Computed values

CeCu2Sn2 (I4/mmm, no. 139); HSE06; net magnetization: 0.20 Bohr magnetons per atom
AuCo4NiSn2 (Amm2); PBEsol; net magnetization: 0.42 Bohr magnetons per atom
TaOsAgO6 (P312, no. 149), -2% isotropic strain within the (0001) plane; r2SCAN; net magnetization: 0.22 Bohr magnetons per atom
NbMnAl (P63/mmc, no. 194); r2SCAN; net magnetization: 0.89 Bohr magnetons per atom
Ti2H3Br3 (Amm2); rev-vdW-DF2; net magnetization: 0.07 Bohr magnetons per atom
CoPtNi (P3m1), +3% biaxial strain in the (11-20) plane; LDA; net magnetization: 0.91 Bohr magnetons per atom
UNi2B2C (I4/mmm, no. 139); LDA; net magnetization: 0.00 Bohr magnetons per atom
full-Heusler MnCo2Al, +1.6% isotropic strain within the (110) plane; optB88-vdW+SOC; net magnetization: 1.00 Bohr magnetons per atom [observed: unstrained MnCo2Al (Fm-3m): saturation moment per atom 1.002 μB (polycrystal, 4.2 K, magnetisation at 70 kOe)]